| crystal | space group | measured | method | n_max − n_min | refractive index n |
|---|---|---|---|---|---|
| double perovskite WNiBa2O6 | - | - | HSE06, on the structure from r²SCAN+U, of the electrons alone, at long wavelengths | 0.000 | 2.127 |
| LaScO3 | R3c | LaScO3 (Pnma): refractive index = 2.15 (film, ellipsometry at 400 nm) | r²SCAN, of the electrons alone, at long wavelengths | 0.091 | 2.156 |
| CsSiI3 | R3m | - | r²SCAN, of the electrons alone, at long wavelengths | 0.046 | 2.754 |
| VNbTiO6 | C2/m | - | HSE06, on the structure from r²SCAN, of the electrons alone, at long wavelengths | 0.094 | 2.205 |
| Nb4HfO8 | P6_3/mmc | - | HSE06, of the electrons alone, at long wavelengths | 1.197 | 2.982 |
| MgLiGeSi2N5 | P2_1 | - | r²SCAN, of the electrons alone, at long wavelengths | 0.080 | 2.082 |
| BaTi2O3F4 | Fmm2 | - | r²SCANh, of the electrons alone, at long wavelengths | 0.324 | 1.828 |
| TiTa2O4N2 | P42/mnm | - | r²SCAN, of the electrons alone, at long wavelengths | 0.045 | 2.848 |